{"compound": "ReAg8", "space_group": "I4/mmm, #139", "method": "vdW-DF2", "calculated E_gap [eV]": 0.00}
{"compound": "BaCdBO3F", "space_group": "P-6, #174", "system": "with the lattice vectors of BaZnBO3F", "method": "DFT-HSE06", "calculated E_gap [eV]": 4.51}
{"compound": "Rb3RhH6", "space_group": "Fm-3m", "system": "-2.4% uniaxial strain along [110]", "method": "HISS+SOC", "calculated E_gap [eV]": 5.15}
{"compound": "Sn2Ge2SSe3", "space_group": "R3m", "system": "-1.5% uniaxial strain along [11-20]", "method": "DFT-PBEsol", "remark": "doubtful: it relaxed to a cell whose proportions differ from the given one's by over 8%", "calculated E_gap [eV]": 0.00}
{"compound": "KCoSe2", "space_group": "R-3m, #166", "method": "PBEsol+U", "calculated E_gap [eV]": 0.69}
{"compound": "Hf3TiCN3", "space_group": "P4/mmm, #123", "system": "with the lattice vectors of Hf3ZrCN3", "method": "r²SCAN+D3(BJ)-ATM+SOC", "calculated E_gap [eV]": 0.00}
{"compound": "bcc Ta", "system": "uniaxial [111] strain of -1.2%", "experiment": "unstrained Ta (Im-3m): band gap = 0 eV (a metal, no gap)", "method": "HISS+SOC", "calculated E_gap [eV]": 0.00}
{"compound": "TaV3O10", "space_group": "P1, #1", "method": "DFT-HSE06", "calculated E_gap [eV]": 3.32}
{"compound": "ScGaZnO4", "space_group": "R3m, #160", "system": "with the lattice vectors of InGaZnO4", "method": "DSH", "calculated E_gap [eV]": 5.38}
{"compound": "CaPtGa", "space_group": "P63/mmc, #194", "method": "PBEsol+SOC", "calculated E_gap [eV]": 0.00}
{"compound": "TiTaSnSe6", "space_group": "P3m1", "method": "HSE03", "calculated E_gap [eV]": 0.00}
{"compound": "ordered ZnS0.5Te0.5", "space_group": "P3m1, #156", "system": "-1.2% (11-20) biaxial strain", "experiment": "unstrained ZnS0.5Te0.5 (alloy): band gap = 2.36 eV", "method": "HISS", "calculated E_gap [eV]": 1.56}